DFT results

- Co5 Ir1 in P3̄m1: r2SCAN meta-GGA largest atom-resolved magnetic moment 2.02 Bohr magnetons, spontaneous magnetization 0.00 T, absolute spin polarisation at the Fermi level 0.00 %, energy gain of the FM state over the most stable alternative spin configuration -6 meV per magnetic atom
- MnGeO3 in Pbca: r²SCAN+U largest atom-resolved magnetic moment 4.21 Bohr magnetons, spontaneous magnetization 0.00 T, energy gain of the FM state over the most stable alternative spin configuration -8 meV per magnetic atom [measured: ordered moment 4.27 μB (orthopyroxene (enstatite type), for Mn, 4.2 K, first Mn sublattice, neutron diffraction)]
- Gd1 O24 Sc15 in Pm: r2SCAN meta-GGA (remark: the magnetic order is undecided) largest atom-resolved magnetic moment 6.84 Bohr magnetons, spontaneous magnetization 0.18 T, energy gain of the FM state over the most stable alternative spin configuration 0.0 meV per magnetic atom
- Al1 Ba1 Bi1 Mn3 O7 in P31c: HSE06 hybrid DFT (remark: the magnetic order is undecided) largest atom-resolved magnetic moment 4.00 Bohr magnetons, spontaneous magnetization 0.00 T, energy gain of the FM state over the most stable alternative spin configuration -80 meV per magnetic atom
- Ag1 Cu16 La15 O48 in Cm: r²SCAN+U largest atom-resolved magnetic moment 0.81 Bohr magnetons, spontaneous magnetization 0.00 T
- CsTi3O6 in Immm: r2SCAN meta-GGA (remark: the magnetic order is undecided) largest atom-resolved magnetic moment 0.26 Bohr magnetons, spontaneous magnetization 0.08 T, absolute spin polarisation at the Fermi level 100 %, energy gain of the FM state over the most stable alternative spin configuration 0.0 meV per magnetic atom
- Co1 Ta1 in R3̄m: r2SCAN meta-GGA largest atom-resolved magnetic moment 1.72 Bohr magnetons, spontaneous magnetization 0.07 T, absolute spin polarisation at the Fermi level 5 %, energy gain of the FM state over the most stable alternative spin configuration -12 meV per magnetic atom
- Fe3 Pa1 in P6₃/mmc: r2SCAN meta-GGA largest atom-resolved magnetic moment 2.26 Bohr magnetons, spontaneous magnetization 1.04 T, absolute spin polarisation at the Fermi level 77 %, energy gain of the FM state over the most stable alternative spin configuration 35 meV per magnetic atom
- Cu1 F4 Li2 in Fd3̄m: r²SCAN+rVV10 (remark: the magnetic order is undecided) largest atom-resolved magnetic moment 0.77 Bohr magnetons, spontaneous magnetization 0.00 T, energy gain of the FM state over the most stable alternative spin configuration -1 meV per magnetic atom
- Ir1 Ni6 O8 in Fm3̄m: r2SCAN meta-GGA largest atom-resolved magnetic moment 1.59 Bohr magnetons, spontaneous magnetization 0.08 T, absolute spin polarisation at the Fermi level 100 %, energy gain of the FM state over the most stable alternative spin configuration -144 meV per magnetic atom
- Al1 Mn1 Si1 in P4/nmm: r2SCAN meta-GGA largest atom-resolved magnetic moment 2.20 Bohr magnetons, spontaneous magnetization 0.59 T, absolute spin polarisation at the Fermi level 25 %, energy gain of the FM state over the most stable alternative spin configuration 20 meV per magnetic atom
- B2 Co1 Mn1 in Amm2: r2SCAN meta-GGA largest atom-resolved magnetic moment 2.55 Bohr magnetons, spontaneous magnetization 1.24 T, absolute spin polarisation at the Fermi level 27 %, energy gain of the FM state over the most stable alternative spin configuration 43 meV per magnetic atom [measured: Co0.5Mn0.5B (alloy, Pnma): saturation moment per atom 0.4245 μB (VSM)]